DFT results

crystal & space group & case & theory & remark & result & measured \\
\hline
PbMoO$_2$ & #156 & - & PBEsol+DMFT & - & largest screened d-shell local moment in the paramagnetic phase 0.381 μB; largest instantaneous d-shell magnetic moment 1.757 μB; mass enhancement m*/m 1.353 & - \\
SnCuTlTe$_3$ & #11 & - & PET-OMAD-S (machine-learned potential) & - & incompressibility 31 GPa & - \\
lead tetrafluoride & #15 & - & rVV10 & doubtful: two programs disagree under rVV10 & average volume per atom 12.9 Å³/atom & PbF4 (I4/mmm): volume 14.48 Å³/atom (diffraction) \\
IrNb$_4$Ti$_5$ & #123 & - & PET-OMAD-S (machine-learned potential) & - & softest optical mode frequency at q = 0 (negative if unstable) 34.57 cm^-1 & - \\
Fe2TeSeS2 & Pm & +1% biaxial strain in the (100) plane & PBEsol+DMFT & - & largest screened d-shell local moment in the paramagnetic phase 0.225 μB; largest instantaneous d-shell magnetic moment 1.635 μB & - \\
CSe2 & P42/mnm & - & DD-r2SCANH & - & calculated smallest valence-to-conduction band gap at the same k-point 4.609 eV & - \\
HgIr$_3$V$_2$ & #123 & - & PET-OMAD-S (machine-learned potential) & - & softest optical mode frequency at q = 0 (negative if unstable) 51.79 cm^-1 & - \\
Pt$_3$Ir$_3$Cr$_2$ & #69 & constrained to the Cr$_2$Co$_3$Ir$_3$ lattice & HISS & - & calculated E$_{gap}$ 0.00 eV & - \\